Simulation summary

LDA predicts that Y2Mo3Si4 (space group P21/c) has a shear modulus μ of 110 GPa and a Young's modulus of elasticity of 272 GPa.
the study of adsorption in BEEF-vdW (on RPBE's structures) gives the (101) surface of CaNiSi (space group Pnma) (slab: large) a Bayesian error estimate σ for the adsorption energy of carbon (BEEF-vdW) of 0.23 eV, a Bayesian error estimate σ for the adsorption energy of oxygen (BEEF-vdW) of 0.37 eV and a spread of the difference between the C* and O* binding energies across the BEEF-vdW ensemble of 0.34 eV.
r2SCAN predicts that Sc23Al40PO96 (space group C222) has a formation energy per atom of -3.43 eV per atom.
an estimate of Ce³⁺'s light (PBEsol ΔSCF and a learned potential's force constants) predicts that Cs3Sr2H7 (space group I4/mmm) has an estimated Ce³⁺ Stokes shift of 0.32 eV and an estimated bandwidth of each component of the Ce³⁺ emission doublet at room temperature of 337 meV.
r2SCAN gives Sr2AlO3Br (space group P4/nmm) a volume of 16.5 A^3/atom.
r2SCAN gives wurtzite AlN (space group P63mc) a volume of 10.4 A^3/atom. In the lab, it shows a volume of 10.43 Å³/atom (diffraction).
r2SCAN predicts that the (110) surface of MgNi2Sn (space group Fm-3m) (no spin) has a surface formation energy of 1.13 J/m².
r2SCAN predicts that NaGeN (space group P63mc) has an incompressibility of 80 GPa.
r2SCAN+rVV10 predicts that zinc phosphinate (space group Pmma) has a theoretical density of 2.63 g/cc, a formation energy with respect to competing phases of 47 meV atom⁻¹ and an atomisation energy per atom of 3.91 eV per atom.
r2SCAN gives W2Ir3B5 (space group Imm2) a meta-GGA (r2SCAN) adsorption energy for *H of -0.73 eV.
r2SCAN gives anatase-type ZrO2 (space group I41/amd) a shear modulus μ of 40 GPa and a Young's modulus of elasticity of 111 GPa. As measured, ZrO2 (monoclinic, P21/c) has a shear modulus of 96 GPa (polycrystal, 298 K). As measured, ZrO2 (phase not stated) has a Young's modulus of 190 GPa (298 K).
r2SCAN predicts that Ag24OS7F8 (space group R3) has a maximum eigenvalue of the hole effective-mass tensor of 2.12 m_e, an energy separation between the highest and second-highest valence bands at the VBM k-point of 0.22 eV, a minimum VB1–VB2 splitting over states near the VBM of 0.00 eV and an abs(Ev↑ − Ev↓) of 0.00 eV.